Simulation summary

Cs3InF6 (#225), (110) surface | r2SCAN+rVV10 (remark: the crystal distorts in a learned potential) | semilocal electron affinity: 1.36 eV | semilocal ionisation energy: 7.35 eV
BeAlB (#216), (111) surface | the study of adsorption in BEEF-vdW (on RPBE's structures) | spread of the adsorption energy of H over BEEF-vdW's ensemble: 0.13 eV | spread of the adsorption energy of CO over BEEF-vdW's ensemble: 0.21 eV | spread of the adsorption energy of H less that of CO over BEEF-vdW's ensemble: 0.23 eV
RbNbO3 (C2/m), (110) surface | the study of adsorption in HSE06+D4 (starting from r2SCAN's structures) | adsorption energy of H by HSE06+D4: 0.60 eV
SnSe2 (#140) | r2SCAN+rVV10 | formation energy: -0.2 eV/atom [experiment: SnSe2 (P-3m1): formation enthalpy = -124.7 kJ/mol, or -0.4308 eV/atom (298 K)]
Ba4Cu2Si21 (#40) | DFT (r2SCAN) | surface energy of the lowest termination of the easiest face: 0.68 J/m²
ErMgAu (#189), (0001) surface | DFT (r2SCAN) | surface energy: 1.2 J/m2
MgCd5P2Cl6 (#164) | hybrid DFT (HSE06) | calculated band gap: 3.2 eV
Ta2Ge (#62) | DFT (r2SCAN) | elongation of the equilibrium shape: 1.03 | flatness of the equilibrium shape: 1 | share of the equilibrium shape on its main form of face: 38.6 % | mean surface energy of the equilibrium shape: 2.20 J/m² | formation energy of a 5 nm particle: -0.087 eV per atom | sphericity of the equilibrium shape: 0.94
Ca2GeO4 (#62) | DFT (r2SCAN) | density-of-states mass of the electrons: 0.47 mₑ | density-of-states mass of the holes: 7.86 mₑ | electrons' least distance to the next band, among the states near their edge: 1.19 eV | electron mass in the lightest direction: 0.47 mₑ | electron mass in the heaviest direction: 0.49 mₑ | distance from the electrons' edge to the other spin's: 0.00 eV
B3 CaTe | hybrid DFT (HSE06) | volume: 45 Å³/atom [experiment: CaTe (Fm-3m): volume = 31.93 Å³/atom (diffraction)]
Bi3Sb (#160), neutral missing Bi atom, Bi-rich growth conditions | DFT (r2SCAN) | formation energy: 1.4 eV
Cu2MoBr6 (C2/m), (101) surface | r2SCAN+rVV10 | surface energy: 0.2 J/m2
In15AlSb16 (Cm), (021) surface | DFT (r2SCAN) | surface energy: 0.4 J/m2
MgCd3S4 (Pmn21) | DD-RSH-CAM with spin-orbit coupling | calculated band gap: 3.5 eV
Zr4Fe4Si7 (#139), (100) surface | DFT (r2SCAN) | adsorption energy of H by r2SCAN: -1.27 eV | adsorption energy of N by r2SCAN: -2.70 eV | adsorption energy of H less that of N by r2SCAN: 1.44 eV
B4C (Cm) | the study of doping limits (r2SCAN, against HSE06's band edges) | n-type doping limit below the conduction-band bottom: 2.33 eV | p-type doping limit above the valence-band top: -0.58 eV | lower doping limit: -0.58 eV
TlNdTe2 (#166), (0001) surface | r2SCAN+rVV10 (remark: 4f levels left out) | ionization potential: 4.0 eV
BaSr4O5 (R-3m) | r2SCAN+rVV10 | formation energy: -3.0 eV/atom
rock-salt LuTe (Fm-3m) | r2SCAN+rVV10 | shear modulus: 24 GPa | Young's modulus: 66 GPa
Na2ZnSiO4 (#7) | TASK | calculated band gap: 5.6 eV
BaNpO4(OH)·H2O (#2) | DD-r2SCANH with spin-orbit coupling | calculated band gap: 4.7 eV
Ca8In16O31Te (#160), without spin polarization | r2SCANh | calculated band gap: 2.4 eV
MoO2 (#62) | r2SCAN+U | density: 5.95 g/cm³ | energy above competing phases: 83 meV/atom | states at Fermi level: 0.06 per eV per atom [experiment: MoO2 (distorted rutile, P21/c): density = 6.47 g/cm³]
Nb3GaSi (#65), (131) surface | DFT (r2SCAN) | work function: 4.2 eV